Computed values

crystal & space group & system & method & remark & calculated electronic band gap [eV] & observed \\
\hline
As2 H2 K3 Rb1 Zn2 & Pm, monoclinic & uniaxial strain ∥ [001]: -3.6% & evGW@r²SCAN & - & 3.22 & - \\
La$_{2}$S$_{3}$ (dilanthanum trisulfide) & R$\bar{3}$c, rhombohedral & - & PBEsol & - & 2.57 & La2S3 (phase not stated): band gap 2.7 eV \\
Ga2 S1 Si1 & I$\bar{4}$2d, tetragonal & uniaxial strain ∥ [100]: +2% & HSE06 & - & 2.03 & - \\
Pd (palladium) & Fm$\bar{3}$m, cubic & uniaxial strain ∥ [111]: +1.6% & PBEsol & - & 0.00 & unstrained Pd (Fm-3m): band gap 0 eV (a metal, no gap) \\
B1 cadmium monosulfide & - & uniaxial [111] strain of +1%, laterally clamped & HSE06 & - & 0.94 & unstrained CdS (hexagonal, P63mc): band gap 2.42 eV \\
HgS (mercury(II) sulfide) & C2, monoclinic & - & SCAN+rVV10 & - & 1.39 & HgS (trigonal): band gap 2.0 eV (approximate value) \\
ScZrGa$_{4}$ intermetallic & F$\bar{4}$3m, cubic & - & HSE06 & - & 0.00 & - \\
Ga$_{4}$Sn intermetallic & C2/m, monoclinic & - & OFR2 & - & 0.00 & - \\
Hf2 O8 Si1 Sn1 & Cmmm, orthorhombic & lattice fixed to that of SnGe$_{2}$SiO$_{8}$ & GW (G0W0@r²SCAN) & - & 4.66 & - \\
W$_{8}$Hg intermetallic & I4/mmm, tetragonal & lattice fixed to that of Ta$_{8}$Hg & HSE12s & - & 0.00 & - \\
Ca2 F1 N2 & C2/c, monoclinic & +1% biaxial strain parallel to (001) & r2SCAN & - & 0.00 & - \\
MgV$_{2}$I$_{6}$ (magnesium vanadium iodide) & C2/m, monoclinic & - & HISS & - & 4.58 & - \\
C1 N2 Ta3 Ti3 & P3m1, trigonal & - & r²SCAN+SOC & - & 0.00 & - \\
CaSr$_{2}$As$_{2}$ (calcium strontium arsenide) & P$\bar{3}$m1, trigonal & - & GW (G0W0@r²SCAN) & - & 1.47 & - \\
HfZr3O2 & C2/m & - & r2SCAN & - & 0.00 & - \\
lime (CaO) & - & uniaxial strain ∥ [110]: -0.8% & LDA & - & 3.42 & unstrained CaO (Fm-3m): optical gap 6.9 eV (at an unstated temperature) \\
Sc$_{3}$Sb$_{2}$ (scandium antimonide) & R$\bar{3}$m, rhombohedral & - & OFR2 & - & 0.00 & - \\
ZnO (zinc monoxide) & F$\bar{4}$3m, cubic & uniaxial strain ∥ [001]: -1.2% & GW (G0W0@r²SCAN) & - & 2.29 & unstrained ZnO (zinc blende, F-43m): band gap 3.27 eV \\
Ni$_{2}$AuSn intermetallic & Fm$\bar{3}$m, cubic & - & HSE06 & - & 0.00 & - \\
HfZr3O8 & C222 & - & r2SCAN & - & 4.58 & - \\
TaVSi2 & P2/m & - & HSE06 & - & 0.00 & - \\
Mg3 Mn3 Se4 Te2 & P3m1, trigonal & - & HSE06 & not the ground state & 1.42 & - \\
chalcopyrite copper indium selenide & - & - & HSE06 & - & 0.85 & band gap 1.0 eV (chalcopyrite, 298 K) \\
GdVO$_{4}$ (gadolinium orthovanadate) & P4/nbm, tetragonal & uniaxial [110] strain of -3%, laterally clamped & HISS & - & 4.51 & - \\